DFT results

Calculations on Sr2PdWO6 [Fm-3m] with PET-OMat-S (machine-learned potential) (remark: without LO-TO splitting) yield a top optical phonon of 819 cm⁻¹.
With PET-OMAD-S (machine-learned potential), we obtain for TaNb3Si2C6 [P3m1] (remark: without LO-TO splitting) a top optical phonon of 789 cm⁻¹.
Calculations on RhTa2 [I4/mcm] with BLYP (remark: without LO-TO splitting) yield a top optical phonon of 312 cm⁻¹.
With PET-MAD-S 1.6 (machine-learned potential), we obtain for RhRu3 [Pm-3m] (+3% equibiaxial strain in (110), other strain components zero) (remark: without LO-TO splitting) a top optical phonon of 173 cm⁻¹.
Calculations on Zn2HfBa [P4/mmm] (uniaxial strain ∥ [110]: +2%, transverse dimensions constant) with SevenNet-l3i5 (machine-learned potential) (remark: doubtful: it relaxed to a cell whose proportions differ from the given one's by over 8%; without LO-TO splitting) yield a top optical phonon of 162 cm⁻¹.
Calculations on w-AlN (+1% equibiaxial strain in (0001), other strain components zero) with DFT (PBEsol) (remark: without LO-TO splitting) yield a top optical phonon of 702 cm⁻¹. In the lab, AlN (F-43m) shows a highest zone-centre phonon of 646 cm⁻¹ (film, infrared spectroscopic ellipsometry).
With DFT (PBEsol), we obtain for antifluorite SnMg2 (3 GPa) (remark: without LO-TO splitting) a top optical phonon of 256 cm⁻¹. Experiment gives SnMg2 (antifluorite, Fm-3m) at ambient pressure a highest zone-centre phonon of 221 cm⁻¹ (ceramic, 300 K, Raman spectroscopy).
With PET-MAD-S 1.6 (machine-learned potential), we obtain for Ti2CN [P4/mmm] (remark: without LO-TO splitting) a top optical phonon of 574 cm⁻¹.
Calculations on Sb2Te3 [R-3m] (-4.5% equibiaxial strain in (0001), other strain components zero) with PBE+D3(BJ) (remark: without LO-TO splitting) yield a top optical phonon of 184 cm⁻¹. Experimentally, unstrained Sb2Te3 (rhombohedral, R-3m) has a highest zone-centre phonon of 165 cm⁻¹ (Raman spectroscopy).
With DFT (PBE), we obtain for delta-WN [P-6m2] (-0.5% biaxial strain in the (11-20) plane) (remark: without LO-TO splitting) a top optical phonon of 472 cm⁻¹.
With DFT (PBEsol), we obtain for CuInTe2 [R-3m] (remark: without LO-TO splitting) a top optical phonon of 134 cm⁻¹.
Calculations on ordered In0.4Ga0.6P [C2] with SevenNet-l3i5 (machine-learned potential) (remark: without LO-TO splitting) yield a top optical phonon of 325 cm⁻¹.
With DFT-LDA, we obtain for MoSSe [P63mc] (uniaxial strain ε = +1.6% along [1-100]) (remark: without LO-TO splitting) a top optical phonon of 445 cm⁻¹. In experiments on MoSSe (Janus 2H-type monolayer, P3m1), the highest zone-centre phonon is 441 cm⁻¹ (monolayer, 298 K, Raman).
With DFT (PBEsol), we obtain for Hf2SnBaO6 [P4/mmm] (remark: without LO-TO splitting) a top optical phonon of 771 cm⁻¹.
Calculations on CsCl-type HgLu with PET-MAD-S 1.6 (machine-learned potential) (remark: without LO-TO splitting) yield a top optical phonon of 83 cm⁻¹.
With EAM (force field), we obtain for Fe2Pd [Immm] (remark: doubtful: it relaxed to a cell whose proportions differ from the given one's by over 8%; without LO-TO splitting) a top optical phonon of 262 cm⁻¹.